Simulation summary

MACE-MPA-0 (machine-learned potential) run on Fe2CoPt (Amm2), +3% strain applied along the [001] axis finished: strain energy = 4.861 meV/atom, σ (uniaxial, tension positive) = 4.104 GPa
LAK run on CdSnGe2O7 (C2), -2% strain applied along the [100] axis finished: orientationally averaged effective hole mass (harmonic average) = 2.323 mₑ
HSE06@PBE run on AlNbO4 (P-4m2), at 6 GPa finished: calculated band gap = 4.3 eV
r2SCAN run on Ba2BiNbO6 (Amm2) (remark: doubtful) finished: electron band mass = 3.86 mₑ
PBEsol run on MnFeF4, free-standing 2D crystal (remark: doubtful) finished: maximum atom-resolved spin moment = 4.155 Bohr magnetons
LDA run on trigonal Te (P3121) finished: atomic volume = 31 Å3/atom; vs lab value: volume 33.77 Å³/atom (diffraction)
PBEsol run on Ta3Al2C3Si2 (R3m) finished: DOS within ~0.2 eV of E_F = 0.230 states/eV per atom
PBE run on kyanite (Al2SiO5) (P-1) (remark: doubtful: it includes the strain energy of another functional's geometry) finished: ΔH_f = -2.8 eV/atom; vs lab value: formation enthalpy -3.3604 eV/atom (kyanite, 298.15 K)